PET-OMAD-S (machine-learned potential) predicts that MoN (P63/mmc, #194) (+1.2% isotropic strain within the (10-10) plane) has a mean atomic volume of 10.0 A^3/atom. When unstrained MoN (P63mc) is measured, the volume is 10.01 Å³/atom (diffraction).
r2SCAN+SOC gives RbNa2SbSeS3 (Cm, #8) a mean atomic volume of 29.0 A^3/atom.
SevenNet-0 (machine-learned potential) predicts that RbCo2P2 (I4/mmm, #139) has a mean atomic volume of 19.2 A^3/atom.
r2SCAN+D4 predicts that gray Se (-2.25% isotropic strain within the (10-10) plane) has a mean atomic volume of 27.4 A^3/atom. In the lab, unstrained Se (P3121) shows a volume of 26.10 Å³/atom (diffraction).
optB88-vdW gives HfSn3O8 (P-4m2, #115) (-1.5% uniaxial strain parallel to [001]) a mean atomic volume of 14.2 A^3/atom.
MACE-MPA-0 (machine-learned potential) gives ScZnAlO4 (R3m, #160) (+1.2% uniaxial strain parallel to [0001]) a mean atomic volume of 11.2 A^3/atom.
GGA-PBEsol predicts that CsRb3H4Po4 (Imm2, #44) has a mean atomic volume of 33.4 A^3/atom.
r²SCAN predicts that Co4HfZrSi4 (Cmmm) has a mean atomic volume of 13.2 A^3/atom.
B1WC gives MgTiN2 (R-3m, #166) a mean atomic volume of 9.6 A^3/atom.
optB88-vdW predicts that Ti4C2SbAs (P-6m2, #187) has a mean atomic volume of 14.3 A^3/atom.
GGA-PBEsol predicts that V4B2SnGe (P-6m2) has a mean atomic volume of 12.8 A^3/atom.
PET-OMat-S (machine-learned potential) predicts that BaCaPd (P21/m, #11) has a mean atomic volume of 38.3 A^3/atom.
r²SCAN gives HfZr4Zn3 (P4/mmm) (remark: doubtful: it relaxed to a cell whose proportions differ from the given one's by over 8%) a mean atomic volume of 19.6 A^3/atom.
optB86b-vdW gives Li2TiO3 (Cmmm, #65) a mean atomic volume of 9.3 A^3/atom. Measurements on Li2TiO3 (C2/c) find a volume of 8.86 Å³/atom (diffraction).
MACE-MPA-0+D3(BJ) (machine-learned potential) gives CsScS2 (P63/mmc, #194) (-1.5% uniaxial strain parallel to [1-100]) a mean atomic volume of 25.0 A^3/atom.
GGA-PBEsol predicts that Li2O (P42/mnm, #136) has a mean atomic volume of 9.4 A^3/atom. Measurements on Li2O (Fm-3m) find a volume of 8.19 Å³/atom (diffraction).
AM05 predicts that 4H-Au (starting from the P63/mmc structure) has a mean atomic volume of 16.9 A^3/atom. Measurements on Au (Fm-3m) find a volume of 16.96 Å³/atom (diffraction).
r²SCAN predicts that GeSi3 (Cmcm) has a mean atomic volume of 20.7 A^3/atom.
GGA-PBEsol gives InAl2P3 (P3m1, #156) (+1% isotropic strain within the (0001) plane) a mean atomic volume of 22.3 A^3/atom.
MACE-MPA-0 (machine-learned potential) gives BaBiO3 (R3) a mean atomic volume of 18.9 A^3/atom. In the lab, BaBiO3 (C2/m) shows a volume of 16.35 Å³/atom (diffraction).
PET-MAD-S 1.6 (machine-learned potential) gives K6Ag2IBr3 (C2, #5) a mean atomic volume of 39.1 A^3/atom.
BEEF-vdW predicts that LaCuSb (P-6m2, #187) has a mean atomic volume of 25.3 A^3/atom.
PET-OMat-S (machine-learned potential) predicts that Nb2CrMn (Fm-3m, #225) has a mean atomic volume of 14.7 A^3/atom.
r2SCAN+SOC gives Hf4PtPd (P4/mmm) a mean atomic volume of 19.2 A^3/atom.